Simulation summary

| compound | space group | system | method | result | experiment |
|---|---|---|---|---|---|
| GeSi3C3Sn | #156 | 4 GPa | rev-vdW-DF2 | a-axis lattice constant 3.184 Å; cell length c 25.08 Å; mass per unit volume 4.701 g/cc; mean distance to the closest neighbouring atom 1.987 Å; smallest first-neighbour distance of tin 2.041 Å; maximum first-shell bond length around tin 2.245 Å | - |
| Sn2ScTaO6 | #225 | - | GGA-PBEsol | enthalpy of formation -2.34 eV/atom | - |
| ScInNb2S4Se4 | - | 2D sheet | GGA-PBEsol | electronic DOS in a window of about ±0.2 eV centered on the Fermi energy 0.185 states/eV per atom | - |
| In4NP2As | #160 | - | GGA-PBE | V/N 24.4 Å³/atom | - |
| BiNbS2Se2 | - | 2D sheet, in-plane εxx = εyy = +4.5% | GGA-PBEsol | theoretical electronic band gap 0.76 eV | - |
| AgAu2N | #123 | ε_biax = +0.5% in the (001) plane | GGA-PBE | V/N 20.4 Å³/atom | - |
| SnHfS2Se2 | #156 | - | HSE06@PBE | theoretical electronic band gap 1.34 eV | - |
| GaAl4PAs4 | #160 | ε_biax = -1% in the (0001) plane | r²SCAN | lowest optical-branch frequency at the BZ center (negative for an imaginary mode) 52.54 cm-1; mean clamped-ion dielectric constant 8.492; n_avg (long-wavelength limit, mean over directions) 2.914 | - |
| TiHfCN | #123 | - | GGA-PBE | V/N 11.1 Å³/atom | - |
| SrTiO3 | R3m | - | MACE-MPA-0+D3(BJ) (machine-learned potential) | Voigt–Reuss–Hill shear modulus 75.75 GPa; VRH Young's modulus 193.0 GPa; total energy with respect to the Pm-3m structure -0.28 meV per atom; Poisson's ratio (Hill) 0.274; polycrystalline P-wave velocity 6.938 km s⁻¹; polycrystalline transverse sound velocity 3.873 km s⁻¹ | SrTiO3 (Pm-3m): shear modulus = 115 GPa, Young's modulus = 285 GPa, Poisson's ratio = 0.236; SrTiO3 (perovskite, Pm-3m): longitudinal speed of sound = 8.03 km/s (isotropic aggregate), transverse speed of sound = 4.77 km/s (isotropic aggregate) |
| In3Sn2 | #69 | ε_biax = +0.8% in the (001) plane | LDA | V/N 25.7 Å³/atom | - |
| 2H-copper scandium oxide | - | - | GGA-PBE | V/N 13.0 Å³/atom | volume = 12.78 Å³/atom (11 K, diffraction) |
| CCr2 | P-3m1 | - | GGA-PBE | electronic DOS in a window of about ±0.2 eV centered on the Fermi energy 0.722 states/eV per atom; ⟨vF⟩ 3.796 10⁵ m/s | - |
| CaZn2O3 | #156 | - | GGA-PBE | mh* (harmonic average over directions) 1.085 m0 | - |
| Bi4S3Te3 | C2/m | at 3 GPa | r²SCAN+D3(BJ) | V/N 28.9 Å³/atom | - |
| ScMn2F8 | #121 | - | r²SCAN | largest atomic spin magnetic moment 4.240 μB | - |